{"compound": "fcc copper", "method": "r2SCAN+rVV10", "G_iso [GPa]": 60.5, "polycrystalline Young's modulus E [GPa]": 162, "isotropic Poisson ratio ν": 0.342, "second-order elastic constant C11 [GPa]": 212, "second-order elastic constant C12 [GPa]": 152, "second-order elastic constant C13 [GPa]": 152, "expt.": "shear modulus = 47.3 GPa, Young's modulus = 117 GPa (fcc), Poisson's ratio = 0.35 (fcc, 293 K), C11 = 176.2 GPa (single crystal, extrapolated to 0 K), C12 = 121.4 GPa (single crystal, 300 K)"}
{"compound": "potassium lead chloride (KPb2Cl5)", "space_group": "#14", "method": "optB86b-vdW", "remark": "it relaxed far from the starting structure", "G_iso [GPa]": 12.5, "polycrystalline Young's modulus E [GPa]": 32.6, "isotropic Poisson ratio ν": 0.301, "second-order elastic constant C11 [GPa]": 46.1, "second-order elastic constant C12 [GPa]": 22.5, "second-order elastic constant C13 [GPa]": 22.6, "expt.": "shear modulus = 11 GPa (G44, approximate), Young's modulus = 29.9 GPa (E1, approximate)"}
{"compound": "rhombohedral boron carbide", "method": "PBE0", "G_iso [GPa]": 191, "polycrystalline Young's modulus E [GPa]": 452, "isotropic Poisson ratio ν": 0.186, "second-order elastic constant C11 [GPa]": 532, "second-order elastic constant C12 [GPa]": 119, "second-order elastic constant C13 [GPa]": 75.8, "expt.": "shear modulus = 190 GPa (300 K), Young's modulus = 441 GPa (298 K), Poisson's ratio = 0.207 (B4C type)"}
{"compound": "GdFeO3", "space_group": "Pnma", "method": "r2SCAN+rVV10", "G_iso [GPa]": 86.3, "polycrystalline Young's modulus E [GPa]": 226, "isotropic Poisson ratio ν": 0.308, "second-order elastic constant C11 [GPa]": 294, "second-order elastic constant C12 [GPa]": 149, "second-order elastic constant C13 [GPa]": 151}
{"compound": "β-potassium sulfate", "method": "rev-vdW-DF2", "G_iso [GPa]": 18.7, "polycrystalline Young's modulus E [GPa]": 47.4, "isotropic Poisson ratio ν": 0.267, "second-order elastic constant C11 [GPa]": 64.6, "second-order elastic constant C12 [GPa]": 22.3, "second-order elastic constant C13 [GPa]": 20.8, "expt.": "shear modulus = 17.4 GPa, Young's modulus = 44.1 GPa, Poisson's ratio = 0.27"}
{"compound": "BaSO4", "space_group": "Pnma", "method": "r²SCAN", "G_iso [GPa]": 20.2, "polycrystalline Young's modulus E [GPa]": 54.3, "isotropic Poisson ratio ν": 0.346, "second-order elastic constant C11 [GPa]": 97.1, "second-order elastic constant C12 [GPa]": 51.8, "second-order elastic constant C13 [GPa]": 35.1, "expt.": "shear modulus = 23.8 GPa (barite, isotropic polycrystal average), Young's modulus = 57.8 GPa (barite, polycrystal, natural massive barite), Poisson's ratio = 0.31 (barite, isotropic polycrystalline average)"}
{"compound": "hexagonal close-packed technetium", "method": "optB88-vdW", "G_iso [GPa]": 136, "polycrystalline Young's modulus E [GPa]": 354, "isotropic Poisson ratio ν": 0.303, "second-order elastic constant C11 [GPa]": 484, "second-order elastic constant C12 [GPa]": 225, "second-order elastic constant C13 [GPa]": 182, "expt.": "shear modulus = 123 GPa (hcp, polycrystal, 298 K), Young's modulus = 318 GPa (hcp, polycrystal, 298 K), Poisson's ratio = 0.31 (hcp)"}
{"compound": "Ca3Ga3TaSi2O14", "space_group": "P321", "method": "LDA", "G_iso [GPa]": 37.3, "polycrystalline Young's modulus E [GPa]": 101, "isotropic Poisson ratio ν": 0.358, "second-order elastic constant C11 [GPa]": 163, "second-order elastic constant C12 [GPa]": 86.2, "second-order elastic constant C13 [GPa]": 88.1, "expt.": "C11 = 156.4 GPa (296 K, at constant electric field), C12 = 75.2 GPa (impedance and pulse-echo), C13 = 77.6 GPa (296 K, at constant electric field)"}
{"compound": "Ti3GeC2", "space_group": "#194", "method": "revTPSS", "G_iso [GPa]": 140, "polycrystalline Young's modulus E [GPa]": 337, "isotropic Poisson ratio ν": 0.200, "second-order elastic constant C11 [GPa]": 374, "second-order elastic constant C12 [GPa]": 94.1, "second-order elastic constant C13 [GPa]": 101, "expt.": "shear modulus = 135 GPa (300 K, resonant ultrasound spectroscopy), Young's modulus = 340 GPa (300 K, ultrasonic pulse echo), Poisson's ratio = 0.196 (300 K, resonant ultrasound spectroscopy)"}
{"compound": "FeGe(OH)6", "space_group": "P1", "method": "PBE+U", "G_iso [GPa]": 46.5, "polycrystalline Young's modulus E [GPa]": 115, "isotropic Poisson ratio ν": 0.237}
{"compound": "B2 NiAl", "space_group": "Pm-3m", "method": "r2SCAN0", "G_iso [GPa]": 98.0, "polycrystalline Young's modulus E [GPa]": 250, "isotropic Poisson ratio ν": 0.274, "second-order elastic constant C11 [GPa]": 273, "second-order elastic constant C12 [GPa]": 140, "second-order elastic constant C13 [GPa]": 140, "expt.": "shear modulus = 76 GPa, Young's modulus = 183.1 GPa (ultrasonic pulse-echo), Poisson's ratio = 0.313 (polycrystal, 295 K), C11 = 212 GPa (B2, single crystal, 298 K), C12 = 143 GPa (B2, single crystal, 298 K)"}
{"compound": "chalcopyrite zinc tin phosphide", "space_group": "#122", "method": "RPBE", "G_iso [GPa]": 37.6, "polycrystalline Young's modulus E [GPa]": 93.0, "isotropic Poisson ratio ν": 0.237, "second-order elastic constant C11 [GPa]": 92.5, "second-order elastic constant C12 [GPa]": 41.7, "second-order elastic constant C13 [GPa]": 42.0}
{"compound": "CeRu4Sb12", "space_group": "Im-3", "method": "r2SCAN+D4", "G_iso [GPa]": 60.4, "polycrystalline Young's modulus E [GPa]": 152, "isotropic Poisson ratio ν": 0.262, "second-order elastic constant C11 [GPa]": 216, "second-order elastic constant C12 [GPa]": 51.9, "second-order elastic constant C13 [GPa]": 51.9, "expt.": "C11 = 152 GPa (filled skutterudite, single crystal, 77 K, ultrasonic phase comparison)"}
{"compound": "rock-salt lanthanum monosulfide", "method": "PBEsol", "G_iso [GPa]": 42.4, "polycrystalline Young's modulus E [GPa]": 110, "isotropic Poisson ratio ν": 0.297, "second-order elastic constant C11 [GPa]": 220, "second-order elastic constant C12 [GPa]": 25.5, "second-order elastic constant C13 [GPa]": 25.5}
{"compound": "yttrium dialuminide (YAl2)", "space_group": "#227", "method": "PBE0", "G_iso [GPa]": 73.4, "polycrystalline Young's modulus E [GPa]": 171, "isotropic Poisson ratio ν": 0.168, "second-order elastic constant C11 [GPa]": 193, "second-order elastic constant C12 [GPa]": 32.3, "second-order elastic constant C13 [GPa]": 32.3, "expt.": "C11 = 171 GPa"}
{"compound": "silicon-I", "method": "r²SCAN", "G_iso [GPa]": 68.5, "polycrystalline Young's modulus E [GPa]": 166, "isotropic Poisson ratio ν": 0.214, "second-order elastic constant C11 [GPa]": 168, "second-order elastic constant C12 [GPa]": 61.5, "second-order elastic constant C13 [GPa]": 61.5, "expt.": "shear modulus = 66.5 GPa, Young's modulus = 160 GPa (roughly), Poisson's ratio = 0.28 (298 K), C11 = 165.7 GPa (diamond cubic, single crystal, 300 K, picosecond acoustics phonon imaging), C12 = 63.9 GPa (diamond cubic, single crystal, 300 K, picosecond acoustics phonon imaging), C13 = 63.9 GPa (single crystal, literature standard; sample axes, axes 1 and 2 not cube axes)"}
{"compound": "cubic iron disulfide", "method": "PBE", "G_iso [GPa]": 136, "polycrystalline Young's modulus E [GPa]": 318, "isotropic Poisson ratio ν": 0.163, "second-order elastic constant C11 [GPa]": 400, "second-order elastic constant C12 [GPa]": 36.0, "second-order elastic constant C13 [GPa]": 36.0, "expt.": "shear modulus = 132.5 GPa (pyrite, isotropic polycrystalline average), Young's modulus = 286.8 GPa (pyrite, 298 K, average value), Poisson's ratio = 0.16 (pyrite, isotropic mean value for mineral), C11 = 361 GPa (cubic, single crystal), C12 = 31 GPa (pyrite, single crystal, 298 K)"}
{"compound": "CsCl-type LaAg", "method": "AM05", "G_iso [GPa]": 14.9, "polycrystalline Young's modulus E [GPa]": 41.1, "isotropic Poisson ratio ν": 0.376, "second-order elastic constant C11 [GPa]": 65.3, "second-order elastic constant C12 [GPa]": 50.3, "second-order elastic constant C13 [GPa]": 50.3, "expt.": "C11 = 60.3 GPa (270 K, elastic constant measurement), C12 = 43.2 GPa (270 K, elastic constant measurement)"}
{"compound": "inverse spinel NiFe2O4", "space_group": "Imma", "method": "r2SCANh", "G_iso [GPa]": 78.3, "polycrystalline Young's modulus E [GPa]": 208, "isotropic Poisson ratio ν": 0.331, "expt.": "NiFe2O4 (Fd-3m): shear modulus = 73.4 GPa (polycrystal, 298 K), Young's modulus = 180 GPa, Poisson's ratio = 0.327 (polycrystal, 298 K)"}
{"compound": "sodium magnesium fluoride (NaMgF3)", "space_group": "#62", "method": "HSE06", "G_iso [GPa]": 45.0, "polycrystalline Young's modulus E [GPa]": 112, "isotropic Poisson ratio ν": 0.247, "second-order elastic constant C11 [GPa]": 140, "second-order elastic constant C12 [GPa]": 42.4, "second-order elastic constant C13 [GPa]": 50.1, "expt.": "shear modulus = 46.7 GPa (orthorhombic perovskite, single crystal, 298 K, isotropic average)"}
{"compound": "zinc-blende cadmium selenide", "space_group": "#216", "method": "optB88-vdW", "G_iso [GPa]": 13.7, "polycrystalline Young's modulus E [GPa]": 37.4, "isotropic Poisson ratio ν": 0.368, "second-order elastic constant C11 [GPa]": 57.5, "second-order elastic constant C12 [GPa]": 42.3, "second-order elastic constant C13 [GPa]": 42.3, "expt.": "CdSe (F-43m): Young's modulus = 53 GPa (film, on GaSb (211)B substrate, nanoindentation); CdSe (P63mc): shear modulus = 15.3 GPa, Poisson's ratio = 0.37"}
{"compound": "gupeiite (triiron silicide)", "method": "PBE0", "G_iso [GPa]": 83.9, "polycrystalline Young's modulus E [GPa]": 205, "isotropic Poisson ratio ν": 0.223, "expt.": "shear modulus = 88 GPa (experimental value quoted from Rausch and Kayser), Young's modulus = 200 GPa (polycrystal, 293 K, flexural resonance)"}
{"compound": "CuSe3Br", "space_group": "#53", "method": "BLYP", "remark": "it relaxed far from the starting structure", "G_iso [GPa]": 6.28, "polycrystalline Young's modulus E [GPa]": 16.3, "isotropic Poisson ratio ν": 0.298, "second-order elastic constant C11 [GPa]": 56.3, "second-order elastic constant C12 [GPa]": 7.3, "second-order elastic constant C13 [GPa]": 11.2}
{"compound": "rutile magnesium fluoride", "method": "PBE+D3", "G_iso [GPa]": 50.5, "polycrystalline Young's modulus E [GPa]": 129, "isotropic Poisson ratio ν": 0.278, "second-order elastic constant C11 [GPa]": 132, "second-order elastic constant C12 [GPa]": 87.5, "second-order elastic constant C13 [GPa]": 60.6, "expt.": "shear modulus = 55.06 GPa (rutile, polycrystal, 298 K, ultrasonic pulse), Young's modulus = 136 GPa (surface modulus of uncoated optical substrate), Poisson's ratio = 0.269, C11 = 138 GPa (single crystal), C12 = 88 GPa (single crystal), C13 = 62.9 GPa (sellaite, single crystal)"}